Simulation summary

Measurements on LaPd3 (Pm-3m) find a volume of 18.98 Å³/atom (diffraction). r2SCAN predicts that L12 LaPd₃ (space group Pm3̄m) has an atomic volume of 18.5 Å³/atom.
In experiments on unstrained LiN2P (I-42d), the volume is 9.31 Å³/atom (diffraction). r2SCAN predicts that chalcopyrite-type LiN₂P (uniaxial strain ε = +2% along [100]) has an atomic volume of 9.4 Å³/atom.
MACE-MPA-0+D3(BJ) (machine-learned potential) predicts that tetragonal Cl₄Sn (space group I4/mmm) has an atomic volume of 26.7 Å³/atom.
PBEsol predicts that tetragonal C₂HfSi (space group P4̄m2) has an atomic volume of 12.9 Å³/atom.
In the lab, Pt7Cu (Fm-3m) shows a volume of 14.77 Å³/atom (diffraction). PET-OMAD-S (machine-learned potential) gives Pt7Cu (space group Fm-3m) an atomic volume of 14.6 Å³/atom.
As measured, unstrained NbC (Fm-3m) has a volume of 11.16 Å³/atom (diffraction). MEAM (force field) predicts that rock-salt NbC (space group Fm-3m) (+1.6% biaxial strain in the (111) plane) has an atomic volume of 12.1 Å³/atom.
As measured, unstrained C (Fd-3m) has a volume of 5.67 Å³/atom (313 K, diffraction). GFN1-xTB (tight binding) predicts that diamond (C) (uniaxial strain ε = +1.6% along [001]) has an atomic volume of 5.6 Å³/atom.
Experiment gives AgBaBi (P63/mmc) a volume of 32.39 Å³/atom (diffraction). PET-OMAD-S (machine-learned potential) gives hexagonal AgBaBi (space group P6₃/mmc) an atomic volume of 32.1 Å³/atom.